Computed values

ordered SiSe1.5S0.5 (space group P21) | DFT-LDA | hole effective mass (harmonic mean over directions): 1.018 m_e | highest Γ-point phonon frequency of the simulation cell: 525.4 cm⁻¹ | mixing enthalpy with respect to P21/c SiS2 and P21/c SiSe2: 1.229 meV/atom
O5Sb2Si (space group Cmc21) | DFT (PBEsol) | electron effective mass m*: 0.39 m_e
BaSnF6 (barium hexafluorostannate) (space group R-3m), +2% uniaxial deformation along [11-20], cell otherwise fixed | r²SCAN+SOC | energy relative to the unstrained structure: 1.672 meV/atom | applied uniaxial stress (σ > 0 for tension): 1.687 GPa
AgCl4Cu3 (space group I-42m), (001) biaxial strain, ε∥ = +1.6%, ε⊥ = 0 | HSEsol | lowest Γ-point phonon frequency excluding acoustic modes (imaginary reported as negative): 38.13 cm⁻¹
CdHfN2 (space group P3m1) | r²SCAN+rVV10 | formation energy: -1.02 eV/atom
AgF2 (space group P21/c), +1% biaxial strain in the (001) plane | TASK | average DOS within approximately ±0.2 eV of the Fermi level: 0.409 states/eV per atom
Ba2H4Pt (space group I4/mmm) | LAK | electron effective mass m*: 0.57 m_e
HfMg3Y2 (space group P4/mmm) | DFT (PBEsol) | stiffness matrix element C33: 57.30 GPa | stiffness matrix element C44: 53.95 GPa | Poisson's ratio (Hill): 0.296
AuBa2ClO2 (space group R-3m), (11-20) plane strained biaxially by +2% | r2SCAN meta-GGA | lowest Γ-point phonon frequency excluding acoustic modes (imaginary reported as negative): 39.37 cm⁻¹ | ε∞ (isotropic average): 3.442 | n_avg (long-wavelength limit, mean over directions): 1.855
KS2Y (space group P-3m1) | DFT (PBEsol) | median optical transition energy E_med: 5.979 eV
AlCuO6Sn2 (space group R3), 4 GPa | HSEsol (remark: doubtful) | calculated Eg (direct): 1.289 eV
chalcopyrite silver indium sulfide (space group I-42d), (001) plane strained biaxially by -1.5% | HSE06 hybrid DFT | calculated band gap: 1.51 eV [observed: unstrained AgInS2 (chalcopyrite, I-42d): band gap 1.87 eV (300 K)]
Ta3C2 (space group P-3m1) | r2SCAN meta-GGA | formation energy: -0.65 eV/atom
ordered Mg0.2Zn0.8Te0.8S0.2 (space group I-4) | DFT-LDA | formation energy: -0.57 eV/atom
Ta5V (space group P4/mmm) | HSE06 hybrid DFT (remark: without LO-TO splitting) | highest Γ-point phonon frequency: 215 cm⁻¹
P2Se (space group P21/m) | rev-vdW-DF2 | calculated Eg (direct): 0.356 eV
ordered Cs1.5Rb0.5AgBi (space group Pm) | HSE06 hybrid DFT | formation energy: -0.39 eV/atom
ordered Cs0.5Rb1.5CoO2 (space group Amm2) | r2SCAN meta-GGA | electron effective mass m*: 4.36 m_e
Pt4SnZr (space group F-43m), fixed ZrNi4Sn cell | r2SCAN meta-GGA | average DOS within approximately ±0.2 eV of the Fermi level: 0.278 states/eV per atom
AlPtSr2 (space group R3m) | HSE06 hybrid DFT | average DOS within approximately ±0.2 eV of the Fermi level: 0.665 states/eV per atom | average Fermi velocity: 5.310 10⁵ m/s | GH: 6.11 GPa | VRH Young's modulus: 16.94 GPa | stiffness matrix element C11: 48.06 GPa | stiffness matrix element C12: 35.50 GPa
H4I2Rb2SSe (space group Pmm2) | PBEsol+SOC | electron effective mass m*: 0.38 m_e
Zr2Co2BiSb (space group P-4m2), 2 + 2 superlattice | DFT (PBEsol) | formation energy: -0.66 eV/atom
RhRu (space group Pm-3m) | HSE12 | average DOS within approximately ±0.2 eV of the Fermi level: 0.501 states/eV per atom | spin polarisation of the electronic states near the Fermi level: -72.86 % | maximum local spin moment: 2.721 Bohr magnetons
Co3Mn2RuSn2 (space group Fmmm) | r2SCAN meta-GGA | mean atomic volume: 13.9 Å³/atom
cristobalite-type aluminum phosphate (space group I-4), +1.5% [100] uniaxial strain | DFT (PBEsol) | mean atomic volume: 16.1 Å³/atom [observed: unstrained AlPO4 (P3121): volume 12.86 Å³/atom (diffraction)]
CdSn4Te5 (space group I4/mmm) | HSEsol | average DOS within approximately ±0.2 eV of the Fermi level: 0.062 states/eV per atom
CrNi2Ag (space group P4/mmm) | r²SCAN+rVV10 | mean atomic volume: 12.1 Å³/atom
Ca3WO6 (tricalcium tungstate) (space group P21/c), (100) plane strained biaxially by +2.4% | AM05 | calculated Eg (direct): 3.459 eV
In2Pd (space group I4/mcm), (100) plane strained biaxially by -0.8% | r2SCAN meta-GGA | average DOS within approximately ±0.2 eV of the Fermi level: 0.356 states/eV per atom | energy relative to the unstrained structure: 1.071 meV/atom | average in-plane normal stress (+ tensile, − compressive): -0.885 GPa
Ba4CP (space group P2/m) | r2SCAN meta-GGA | mean atomic volume: 46.1 Å³/atom
BrLa3O4 (space group P4/mmm), fixed Ac3O4Br cell | r²SCAN+D4 | ε∞ (isotropic average): 3.853 | n_avg (long-wavelength limit, mean over directions): 1.963 | birefringence (ne − no): -0.177
In2MgN4Sn (space group I-42m), fixed MgGa2SnN4 cell | HSE06 hybrid DFT (remark: without LO-TO splitting) | highest Γ-point phonon frequency: 773 cm⁻¹